Calculations on Cu2Sb-type dimanganese antimonide with DFT (r2SCAN) (remark: not the ground state) yield a cell volume per atom of 18.5 Å³ per atom. In experiments on it, the volume is 18.17 Å³/atom (diffraction).
With DFT (PBEsol), we obtain for AgCuMn2Sb2 [P-4m2, no. 115] a cell volume per atom of 17.6 Å³ per atom.
Calculations on TaNb2P3 [Cm, no. 8] (Cm site ordering, fraction of unlike pairs = 50%) with DFT (PBEsol) yield a cell volume per atom of 15.5 Å³ per atom.
Calculations on WRuO4 [Cmmm] (+2.4% biaxial strain in the (001) plane) with PET-MAD-S 1.6 (machine-learned potential) yield a cell volume per atom of 11.1 Å³ per atom.
With PW91, we obtain for Ag2Au2TeSe [Amm2, no. 38] (remark: doubtful: it relaxed to a cell whose proportions differ from the given one's by over 8%) a cell volume per atom of 25.1 Å³ per atom.
With PW91, we obtain for SnSi2 [Fm-3m, no. 225] a cell volume per atom of 23.7 Å³ per atom.
Calculations on Be [P63/mmc] with DFT (PBEsol) yield a cell volume per atom of 7.9 Å³ per atom. Experimentally, it has a volume of 8.11 Å³/atom (diffraction).
Calculations on InGaSe2 [P-6m2] with DFT-LDA yield a cell volume per atom of 26.0 Å³ per atom.
With DFT (PBE), we obtain for VWC [Pmn21] a cell volume per atom of 11.8 Å³ per atom.
With PET-MAD-S 1.6 (machine-learned potential), we obtain for LaPd2As2 [I4/mmm] (+3% biaxial strain in the (001) plane) a cell volume per atom of 20.1 Å³ per atom.
Calculations on SnSi7Ge8 [P-4m2, no. 115] (pressure: 4 GPa) with GFN1-xTB (tight binding) yield a cell volume per atom of 22.6 Å³ per atom.
With PET-MAD-S 1.6 (machine-learned potential), we obtain for SnGeTe2 [C2/m, no. 12] ((100) plane strained biaxially by +1.5%) a cell volume per atom of 30.3 Å³ per atom.
With PET-MAD-S 1.6 (machine-learned potential), we obtain for tetragonal molybdenum monoboride a cell volume per atom of 10.3 Å³ per atom. As measured, MoB (I41/amd) has a volume of 10.23 Å³/atom (diffraction).
Calculations on cubic aluminum monophosphide with PET-MAD-S 1.6+D3(BJ) (machine-learned potential) yield a cell volume per atom of 20.2 Å³ per atom.
With MACE-MPA-0+D3(BJ) (machine-learned potential), we obtain for InGa2As3 [C222_1, no. 20] a cell volume per atom of 24.8 Å³ per atom.
With DFT (PBEsol), we obtain for Y3Sc3InN7 [R3m] a cell volume per atom of 12.7 Å³ per atom.
With PET-OMat-S (machine-learned potential), we obtain for VTa3Si4 [Pmmm, no. 47] a cell volume per atom of 15.3 Å³ per atom.
With DFT (PBE), we obtain for Sc3Ga2AlN6 [Cm, no. 8] (pressure: 4 GPa) a cell volume per atom of 12.3 Å³ per atom.
With CHGNet 0.3.0 (machine-learned potential), we obtain for Pb2ZrHfO6 [Pmm2, no. 25] (under uniaxial strain of -1.6% in the [001] direction) a cell volume per atom of 14.8 Å³ per atom.
Calculations on Mo2N [I41/amd] (-1.2% biaxial strain in the (001) plane) with DFT (PBEsol) yield a cell volume per atom of 11.6 Å³ per atom. In experiments on unstrained Mo2N (I41/amd), the volume is 11.76 Å³/atom (diffraction).
With MACE-MPA-0 (machine-learned potential), we obtain for KSrIn3P4 [P-43m, no. 215] a cell volume per atom of 31.2 Å³ per atom.
With DFT (PBE), we obtain for SnGe [P6_3mc, no. 186] a cell volume per atom of 29.8 Å³ per atom.
With MACE-MPA-0 (machine-learned potential), we obtain for Cd3ZnS4 [Cm, no. 8] a cell volume per atom of 24.6 Å³ per atom.
Calculations on TiAl2 [Cmmm, no. 65] ((001) plane strained biaxially by -1.5%) with EAM (force field) yield a cell volume per atom of 17.0 Å³ per atom. Experimentally, unstrained TiAl2 (Cmmm) has a volume of 16.09 Å³/atom (diffraction).
With DFT (PBE), we obtain for NiTi [P2_1/m, no. 11] ((010) plane strained biaxially by -3%) a cell volume per atom of 13.5 Å³ per atom. As measured, unstrained NiTi (P21/m) has a volume of 13.73 Å³/atom (diffraction).
With PET-OMat-S (machine-learned potential), we obtain for SnPS3 [P2_1/c, no. 14] a cell volume per atom of 24.2 Å³ per atom. Experimentally, it has a volume of 22.66 Å³/atom (diffraction).
Calculations on CuCo2P2I2 [F-43m, no. 216] with DFT (PBE) yield a cell volume per atom of 21.5 Å³ per atom.
With MACE-MPA-0 (machine-learned potential), we obtain for Ge6SSe2Te3 [C2] (-1% biaxial strain in the (001) plane) a cell volume per atom of 25.2 Å³ per atom.
Calculations on Ge3Sn [P-3m1, no. 164] ((0001) plane strained biaxially by +0.8%) with GFN1-xTB (tight binding) yield a cell volume per atom of 26.6 Å³ per atom.
Calculations on B1 rubidium chloride (pressure: 1 GPa) with DFT (r2SCAN) yield a cell volume per atom of 34.3 Å³ per atom. In experiments on RbCl (Fm-3m) at ambient pressure, the volume is 35.63 Å³/atom (diffraction).
Calculations on Na2TaNbO6 [C2, no. 5] with SevenNet-l3i5 (machine-learned potential) yield a cell volume per atom of 14.1 Å³ per atom.
With PET-OMat-S+D3(BJ) (machine-learned potential), we obtain for Cu2InGaO4 [Pnnm] (+2% biaxial strain in the (100) plane) a cell volume per atom of 12.8 Å³ per atom.